Compound  Space group  Case  Theory  Remark  Result  experimental value
WMo2VS8  Imm2  +2.25% shear strain between [001] and [010]  DFT (r2SCAN)  -  calculated energy band gap 0.00 eV  -
Ni2AsO5  I41/amd  -  DFT (r2SCAN)  -  largest atomic spin magnetic moment 1.400 Bohr magnetons  -
Cu  Fm-3m  -  DFT (PBEsol)  -  density of states within about 0.2 eV of the Fermi energy 0.297 states/eV per atom; average Fermi velocity 10.96 10⁵ m/s; VRH shear modulus G 58.57 GPa; VRH Young's modulus 157.0 GPa; elastic stiffness constant C11 203.8 GPa; elastic stiffness constant C12 144.0 GPa  shear modulus 46 GPa (298 K, annealed), Young's modulus 124 GPa (wire), C11 168.3 GPa (single crystal, 298 K), C12 121.4 GPa (single crystal, 300 K)
WMo2GeSi5  Cm  -3.6% strain along [010], no Poisson relaxation  WC  -  density of states within about 0.2 eV of the Fermi energy 0.096 states/eV per atom  -
Heusler Ni2ZnGe  -  -  DFT (r2SCAN)  -  density of states within about 0.2 eV of the Fermi energy 0.443 states/eV per atom; average Fermi velocity 6.852 10⁵ m/s  -
ordered Mg0.4Zn0.6O  Imm2  under biaxial strain of -3% in the (010) plane  DFT (r2SCAN)  -  lattice parameter along the a axis 3.132 Å; b lattice parameter 16.56 Å; c lattice constant 4.421 Å; theoretical density 4.704 g cm⁻³; mean nearest-neighbour (NN) spacing 1.947 Å; minimum distance from Mg to its nearest neighbors 1.935 Å  -
cubic SrTiO3  -  uniaxial [110] strain of +2.4%  DFT (r2SCAN)  -  mh* (harmonic average over directions) 1.212 mₑ  -
NbNi9Ga2  P4/mmm  (001) biaxial strain, ε∥ = +2%, ε⊥ = 0  PET-OMat-S (machine-learned potential)  -  E_strain 11.60 meV/atom; average in-plane stress (tensile positive) 7.458 GPa  -
ordered BaZr0.5Ti0.5O3  P4/mmm  uniaxial [001] strain of -1%  PET-OMAD-S (machine-learned potential)  -  atomic volume 13.5 Å³/atom  -
ordered Bi2Se0.75Te0.25  P3m1  -  GFN1-xTB (tight binding)  doubtful: it relaxed to a cell whose proportions differ from the given one's by over 8%  atomic volume 29.2 Å³/atom  -
Co2MnSb  Fm-3m  constrained to the Co2MnGa lattice  DFT (PBEsol)  -  magnetization M 1.29 μB per atom  -
V2O2Se  I4/mmm  -  DFT (PBEsol)  -  mean nearest-neighbour (NN) spacing 2.166 Å; lattice parameter along the a axis 3.400 Å; c lattice constant 10.56 Å; ⟨d⟩ from the V site to its 4 NNs 1.982 Å  -
HS  P6_3mc  -  rev-vdW-DF2  -  formation energy 0.23 eV per atom  -
Ta3TiC4  Cmmm  -  BLYP  -  atomic volume 11.3 Å³/atom  -
LiPtF6  R-3  -0.75% biaxial strain in the (0001) plane  DFT (PBEsol)  -  lattice parameter along the a axis 4.974 Å; c lattice constant 13.56 Å; theoretical density 5.418 g cm⁻³; mean nearest-neighbour (NN) spacing 1.917 Å; minimum distance from Pt to its nearest neighbors 1.905 Å; maximum first-shell bond length around platinum 1.905 Å  unstrained LiPtF6 (R-3): a = 5.024, c = 13.623 Å
W3Ag  P2/m  uniaxial [010] strain of -1%  DFT (PBE)  -  lattice parameter along the a axis 2.705 Å; b lattice parameter 4.506 Å; c lattice constant 5.511 Å; theoretical density 16.65 g cm⁻³; mean nearest-neighbour (NN) spacing 2.705 Å; minimum distance from Ag to its nearest neighbors 2.705 Å  -
stannite Cu2MnSnSe4  -  shear strain of +5.4% between the [001] and [100] directions  DFT (PBEsol)  -  magnetization M 0.59 μB per atom  -
SrFI  P6_3/mmc  -  revPBE  -  bulk elastic modulus 33 GPa  -
LaCr2BO6  R32  -  DFT (PBE)  not the ground state  magnetization M 0.60 μB per atom  -
PtCu  C2  -  DFT (PBE)  doubtful  density of states within about 0.4 eV of the Fermi energy 0.709 states/eV per atom  -
LiSe2O2Cl  Imm2  -  PBEsol+D3  -  atomic volume 20.7 Å³/atom  -
Au7Cu3  C2  +3% biaxial strain in the (100) plane  DFT (PBE)  -  lattice strain Δd/d0 of the (100) planes -4.242 %  -
Ta5WC6  Cmmm  uniaxial [001] strain of -0.5%  DFT (PBE)  -  atomic volume 11.0 Å³/atom  -
Sn2SeO3  R-3m  -  DFT (LDA)  doubtful  mh* (harmonic average over directions) 2.421 mₑ  -